Calculated properties

Task: estimate the DFT (r2SCAN) result for CaAu5Ga2 in Immm.
Answer: average volume per atom 19.7 Å3/atom

Q: What does hybrid DFT (HSE06) give for KMnO4 in Pnma?
A: The average volume per atom is 16.8 Å3/atom.
In the lab, it shows a volume of 16.20 Å³/atom (diffraction).

Q: What does r²SCAN-L give for MgHfPd2 in Cmmm?
A: The average volume per atom is 17.5 Å3/atom.

Task: estimate the hybrid DFT (HSE06) result for tetragonal Hf5Zn2Ga in I4/mmm.
Answer: average volume per atom 19.3 Å3/atom

Task: estimate the BEEF-vdW result for hexagonal WNi2 in P6/mmm.
Answer: average volume per atom 12.5 Å3/atom

Task: estimate the DFT-PBEsol result for tetragonal BaMgZnGa2 in I-4m2.
Answer: average volume per atom 23.2 Å3/atom

Q: What does hybrid DFT (HSE06) give for monoclinic Ca3Hg2As3P in Cm?
A: The average volume per atom is 23.7 Å3/atom.

Task: estimate the DFT (r2SCAN) result for tetragonal ZrNb2N in P4/nmm.
Answer: average volume per atom 15.4 Å3/atom

Q: What does PET-OMat-S (machine-learned potential) give for orthorhombic LaCo2Ga5 in Immm?
A: The average volume per atom is 17.3 Å3/atom.

Task: estimate the SevenNet-0 (machine-learned potential) result for rhombohedral TiAl (titanium monoaluminide) in R-3m.
Answer: average volume per atom 16.8 Å3/atom

Q: What does DFT-PBEsol give for tetragonal CuAu3Li16 in I4/m?
A: The average volume per atom is 15.6 Å3/atom.

Q: What does MACE-MPA-0+D3(BJ) (machine-learned potential) give for AlInGa6Te4Se4 in P1?
A: The average volume per atom is 27.9 Å3/atom.

Q: What does MACE-MPA-0 (machine-learned potential) give for Sr2WO5 in C2?
A: The average volume per atom is 17.8 Å3/atom.

Q: What does PET-OMAD-S (machine-learned potential) give for TiCu2Al4 in R3m?
A: The average volume per atom is 14.7 Å3/atom.

Q: What does DFT-PBEsol give for BaY4In5 in P4/mmm?
A: The average volume per atom is 27.4 Å3/atom.

Q: What does DFT (r2SCAN) give for GaAl4P2Sb3 in Cm?
A: The average volume per atom is 25.4 Å3/atom.

Q: What does WC give for monoclinic NiCu2AgAl in Pm?
A: The average volume per atom is 13.1 Å3/atom.

Q: What does DFT (LDA) give for Cs4H2FBr in Pmmm?
A: The average volume per atom is 32.3 Å3/atom.

Q: What does HISS give for tetragonal WN (tungsten mononitride) in I41md?
A: The average volume per atom is 9.9 Å3/atom.
When WN (P-6m2) is measured, the volume is 10.23 Å³/atom (diffraction).

Q: What does r²SCAN+D3(BJ) give for monoclinic HfS2Cl2 in C2/m?
A: The average volume per atom is 22.8 Å3/atom.

Q: What does DFT (r2SCAN) give for tetragonal Mo3Ge2Si4 in I4/mmm?
A: The average volume per atom is 13.9 Å3/atom.

Q: What does MACE-MPA-0 (machine-learned potential) give for tetragonal BaGa3Al in I4mm?
A: The average volume per atom is 23.3 Å3/atom.

Q: What does DFT-PBEsol give for LaPd4Sn2 in P42/mnm?
A: The average volume per atom is 19.3 Å3/atom.

Q: What does HSE06+D3 give for monoclinic In4AlGaTe2Se4 in Cm?
A: The average volume per atom is 30.5 Å3/atom.

Task: estimate the DFT-PBEsol result for tetragonal HfNb4N5 in I4/m.
Answer: average volume per atom 10.8 Å3/atom

Q: What does DFT-PBEsol give for monoclinic Mg3Zn2STe4 in Cm?
A: The average volume per atom is 29.0 Å3/atom.

Q: What does MACE-MPA-0 (machine-learned potential) give for potarite (PdHg) in P4/mmm?
A: The average volume per atom is 18.0 Å3/atom.
In experiments on it, the volume is 16.95 Å³/atom (diffraction).

Q: What does DFT-PBEsol give for tetragonal Au8Ge in I4/mmm?
A: The average volume per atom is 17.1 Å3/atom.

Q: What does EAM (force field) give for hexagonal Ta2Ti in P63/mmc?
A: The average volume per atom is 17.6 Å3/atom.

Q: What does DFT-PBEsol give for Ca2MgIn3Zn8 in P-4m2?
A: The average volume per atom is 19.4 Å3/atom.

Q: What does AM05 give for orthorhombic Sr2Te5Se in Cmm2?
A: The average volume per atom is 31.5 Å3/atom.

Task: estimate the DFT (r2SCAN) result for BaCa2Sn in Cmcm.
Answer: average volume per atom 40.0 Å3/atom